How well do first-principles methods describe C4H4AgN3O2 (Pca21)?

### Volume
| source | value | notes |
|---|---|---|
| r²SCAN+rVV10 | 10.06 Å³/atom | calculated |
| experiment | 10.76 Å³/atom | 294 K, diffraction |